DFT results

| crystal | space group | functional | result | expt. |
|---|---|---|---|---|
| Ca2AuZn6 | P-3m1 | r2SCAN | width of hyperbolic range 0.00 eV; mean interband ε2 from 800 to 2500 nm 54 | - |
| ZrP2 | I4/mcm | r2SCAN | electrons per atom (filled shells, Zr 4d) 3.0; band centre from the Fermi level (filled shells, Zr 4d) -2.99 eV; electrons per atom (filled shells, P 3p) 3.6; band centre from the Fermi level (filled shells, P 3p) -3.41 eV | - |
| ScCuAuAl intermetallic | F-43m, #216 | r2SCAN | electrons per atom (filled shells, Al 3p) 2.8; band centre from the Fermi level (filled shells, Al 3p) -3.27 eV | - |
| MgPt2Ga intermetallic | P4/mmm, #123 | r2SCAN | states at Fermi level with spin-orbit coupling 0.20 per eV per atom | - |
| barium copper fluoride (BaCu3F9) | Amm2, #38 | r2SCAN | electrons per atom (filled shells, Ba 5p) 6.0; band centre from the valence band top (filled shells, Ba 5p) -12.23 eV; electrons per atom (filled shells, Cu 3d) 8.9; band centre from the valence band top (filled shells, Cu 3d) -3.01 eV; electrons per atom (filled shells, F 2p) 5.7; band centre from the valence band top (filled shells, F 2p) -4.18 eV | - |
| HfZr2IrAg2Al3 | Amm2, #38 | r2SCAN | unscreened plasma energy of free electrons 2.88 eV; least unscreened plasma energy over polarisations 2.54 eV; lowest plasmon 15.20 eV; sunlight absorbed by an opaque piece 47 %; daylight through a 10 nm film 29 %; width of hyperbolic range 0.00 eV | - |
| Y3Sc7Ni4 intermetallic | C2/m, #12 | r2SCAN | calculated band gap 0.00 eV | - |
| C10H11NO4 | P-1, #2 | r2SCAN+rVV10 | bulk over shear modulus 2.20; longitudinal sound speed 4.15 km/s; transverse sound speed 2.21 km/s; mean sound speed 2.47 km/s; Debye temperature 356 K; minimum lattice thermal conductivity 1.1 W/(m K) | - |
| AgSn2 intermetallic | I4/mmm, #139 | r2SCAN | electrons per atom (filled shells, Ag 4d) 9.8; band centre from the Fermi level (filled shells, Ag 4d) -5.17 eV; electrons per atom (filled shells, Sn 5s) 1.7; band centre from the Fermi level (filled shells, Sn 5s) -6.63 eV; electrons per atom (filled shells, Sn 5p) 2.5; band centre from the Fermi level (filled shells, Sn 5p) -3.25 eV | - |
| potassium zinc molybdenum fluoride (KZnMoF6) | Imma, #74 | HSE06 | calculated band gap 4.04 eV | - |
| Ba2Zn3Al4Sn intermetallic | P-4m2, #115 | r2SCAN | electrons per atom (filled shells, Sn 5s) 1.3; band centre from the Fermi level (filled shells, Sn 5s) -7.81 eV; electrons per atom (filled shells, Sn 5p) 3.1; band centre from the Fermi level (filled shells, Sn 5p) -3.28 eV | - |
| V5Pt4Ga | P4/mmm | r2SCAN | states at the Fermi level per eV per atom of its element (V 3d) 0.92; states at the Fermi level per eV per atom of its element (Pt 5d) 0.19; states at the Fermi level per eV per atom of its element (Ga 4s) 0.016; states at the Fermi level per eV per atom of its element (Ga 4p) 0.091 | - |
| Y5NiAg4 intermetallic | P4/mmm, #123 | r2SCAN | formation energy -0.31 eV/atom | - |
| iron palladium chloride (FePdCl5) | C2/c, #15 | r2SCAN+U+rVV10 | hole mass (along b) 3.5 m_e; hole mass (at 7° from [101]) 5.0 m_e; hole mass (at 10° from [10−1]) 11 m_e | - |
| barium platinum plutonium oxide (BaPtPuO6) | P-31c, #163 | r2SCAN | mean electron effective mass 27.00 m_e | - |
| silver chromium hafnium sulfide (AgCrHfS4) | P2/m, #10 | r2SCAN | volume 20.4 Å³/atom | - |
| Cu2AuZn2 intermetallic | P4/mbm, #127 | r2SCAN | wavelength (dip in reflectance) 620 nm; reflectance (dip in reflectance) 60 % | - |
| Ba4AsI2Cl | P2/m, #10 | r2SCAN+rVV10 | states at the Fermi level 0.46 per eV per atom | - |
| strontium cerium tin oxide (Sr2CeSnO6) | P21/c, #14 | r2SCAN | electrons per atom (filled shells, Sn 5p) 0.9; band centre from the valence band top (filled shells, Sn 5p) -3.09 eV; electrons per atom (filled shells, O 2p) 5.0; band centre from the valence band top (filled shells, O 2p) -1.39 eV | - |
| FrMnCl3 | P63/mmc | HSE06 | sizes of the largest moments within atomic spheres (Mn) 4.48 μB | - |
| nickel manganese selenide (Ni2MnSe6) | C2/m, #12 | r2SCAN+rVV10 | states at the Fermi level per eV per atom of its element (Ni 3d) 0.24; states at the Fermi level per eV per atom of its element (Mn 3d) 0.21; states at the Fermi level per eV per atom of its element (Se 4p) 0.31 | - |
| chrome carbide | Cmcm, #63 | r2SCAN | shear modulus 150 GPa; Young's modulus 371 GPa; Poisson ratio 0.24; density 6.54 g/cm³; hydrostatic bulk modulus 236 GPa; universal anisotropy index 0.18 | Cr3C2 (Pnma): shear modulus = 182 GPa (polycrystal, ultrasonic interferometry), density = 6.68 g/cm³ (288 to 298 K), bulk modulus = 319 GPa (polycrystal, ultrasonic interferometry); Cr3C2 (orthorhombic, Pnma): Young's modulus = 373 GPa (ceramic), Poisson's ratio = 0.22 |
| C30H28Cu2N6O12 | P-1, #2 | r2SCAN+rVV10 | electron density of states mass 13 m_e; effective density of conduction states at 300 K 1.1e+21 per cm³; distance to the next conduction band of its spin 0.92 eV; hole mass 13 m_e; hole mass within layers 11 m_e; hole density of states mass 7.1 m_e | - |
| WRh4Zn3 intermetallic | P4/mmm, #123 | r2SCAN | absorption of a small sphere in water (400 to 700 nm) 7.9 μm²/μm³; absorption of a small sphere in water (700 to 1350 nm) 3.8 μm²/μm³ | - |
| NiPdAg intermetallic | P4/nmm, #129 | r2SCAN | bulk modulus 151 GPa | - |
| LaRhCuP2 | I-4m2 | r2SCAN | width of hyperbolic range 0.00 eV; mean interband ε2 from 800 to 2500 nm 26 | - |
| Ca3Pd2Zn4 | C2/m | r2SCAN | elastic constant (C44) 19.7 GPa; elastic constant (C55) 14.7 GPa; elastic constant (C66) 25.7 GPa; elastic constant (C15) -2.6 GPa; elastic constant (C25) -13.5 GPa; elastic constant (C35) -8.8 GPa | - |
| lead technetium bromide (Pb2TcBr8) | C2/m, #12 | r2SCAN+rVV10 | mean Bader charge (Pb) 1.17 e; mean Bader charge (Tc) 1.41 e; mean Bader charge (Br) -0.47 e | - |
| MgTi2Rh3 intermetallic | P4/mmm, #123 | r2SCAN | states at the Fermi level 0.59 per eV per atom | - |
| Ca6Au5Zn intermetallic | Immm, #71 | r2SCAN | volume 23.5 Å³/atom | - |
| Rb2WO2F4 | C2/m | r2SCAN shifted to the HSE06 gap | refractive index at long wavelengths 1.68; electronic permittivity 2.83; refractive index at 589 nm 1.71; birefringence at long wavelengths 0.328; birefringence at 589 nm 0.363; Abbe number 34 | - |
| holmium tungsten carbide (HoWC2) | Pnma, #62 | r2SCAN | mean interband ε2 from 800 to 2500 nm 26 | - |